First-principles data

At the PBEsol level, Sn5C3 (space group #215) shows an average volume per atom of 20.0 A^3/atom.
At the PBE level, Ga4PAs2Sb (space group Amm2) (on the lattice of Al4PAs2Sb) shows an average nearest-neighbor distance ⟨d_NN⟩ of 2.459 Å and an average nearest-neighbor distance at the 4-coordinate Ga site of 2.512 Å.
According to LDA (VWN), Mn2Co4SnSb (space group #166) has a maximum site-projected spin moment of 3.074 Bohr magnetons.
Experiment gives Fe (Im-3m) a bulk modulus of 160 GPa (approximate). At the PET-OMat-S (machine-learned potential) level, Fe (space group #225) shows a bulk modulus B_0 of 108 GPa.
In experiments on InN (F-43m), the band gap is 0.61 eV (zincblende, direct). At the HSE06 level, InN (space group F-43m) shows a calculated bandgap of 0.34 eV.
According to PBE+U, Sr3NiRhO6 (space group #167) has a maximum site-projected spin moment of 1.760 Bohr magnetons.
According to MACE-MPA-0 (machine-learned potential), BiSb3Se2Te4 (space group #8) (-1.6% (001) biaxial strain) has a strain energy of 1.794 meV atom⁻¹ and an avg. in-plane stress (+ = tension) of -0.546 GPa.
According to PBE, YScIn2N4 (space group #1) has a configurational energy (C2/m ordering taken as zero) of 11.04 meV atom⁻¹.
According to vdW-DF, a 2D sheet of GeBiSbS4 (+4% in-plane uniaxial strain perpendicular to the shortest lattice vector, other dimensions fixed) (remark: doubtful) has a WF of 6.36 eV.
At the LDA level, Li2TaNbO6 (space group #38) shows a calculated E_g^dir of 3.397 eV.
According to SevenNet-0 (machine-learned potential), CeOSe (space group #216) has an average volume per atom of 20.6 A^3/atom.
According to PBEsol, Sr5Bi3 (space group #193) (+0.75% axial strain in the [11-20] direction) has a near-Fermi-level density of states (DOS, window half-width ≈ 0.4 eV) of 0.329 states/eV per atom, a strain energy of 0.409 meV atom⁻¹ and a uniaxial stress (tension positive) of 0.482 GPa.
According to MACE-MPA-0 (machine-learned potential), Mg4As2O9 (space group #165) (P-3c1 ordering, 50% unlike pairs) has a formation energy from the elements of -2.22 eV atom⁻¹.
According to r2SCAN, GeSi2 (space group #164) has a calculated bandgap of 0.60 eV.
Experimentally, unstrained Ni20B6Sn3 (Fm-3m) has a volume of 10.26 Å³/atom (diffraction). According to PBEsol, Ni20B6Sn3 (space group #225) (-3% axial strain in the [111] direction) (remark: doubtful) has an average volume per atom of 10.0 A^3/atom.
At the GFN1-xTB (tight binding) level, Si3Ge5 (space group P-43m) shows an estimated Vickers hardness (empirical correlation) of 5.709 GPa, a longitudinal wave velocity of the polycrystalline aggregate of 5.601 km s⁻¹, a transverse sound velocity v_t of the polycrystalline aggregate of 3.088 km s⁻¹ and a Debye temperature Θ_D from the average sound velocity of 358.1 K.
As measured, unstrained ThO2 (Fm-3m) has a highest zone-centre phonon of 465.7 cm⁻¹ (Raman). According to PBEsol, ThO2 (space group #225) (+1% (001) biaxial strain) (remark: without LO-TO splitting) has a highest-frequency Γ mode without LO–TO splitting of 456 1/cm.
According to MACE-MPA-0 (machine-learned potential), LaYTi2O6 (space group P4/mmm) (at 9 GPa) has an average volume per atom of 11.7 A^3/atom.
According to PBEsol, orthorhombic Ba2In2O5 has a formation energy from the elements of -2.17 eV atom⁻¹.
According to MACE-MPA-0 (machine-learned potential), GeAl2HfO6 (space group P4/mmm) has a C44 of 99.33 GPa, a Poisson's ratio from the Hill-averaged bulk and shear moduli of 0.287, a longitudinal wave velocity of the polycrystalline aggregate of 7.227 km s⁻¹, a transverse sound velocity v_t of the polycrystalline aggregate of 3.951 km s⁻¹ and a Debye temperature Θ_D from the average sound velocity of 609.3 K.
According to Vashishta (force field), 24R-SiC (+0.75% axial strain in the [11-20] direction) has a strain energy of 0.597 meV atom⁻¹ and a uniaxial stress (tension positive) of 2.459 GPa.
At the PW91 level, ordered W0.375Mo0.625N (space group #8) shows a near-Fermi-level density of states (DOS, window half-width ≈ 0.4 eV) of 0.371 states/eV per atom.
At the r2SCAN level, hcp Ag (-1.2% (0001) biaxial strain) shows a near-Fermi-level density of states (DOS, window half-width ≈ 0.2 eV) of 0.270 states/eV per atom, an average band velocity magnitude at E_F of 14.15 10⁵ m/s and an avg. in-plane stress (+ = tension) of -2.309 GPa.
According to PBE, PdNiSi (space group #189) has an average volume per atom of 12.8 A^3/atom.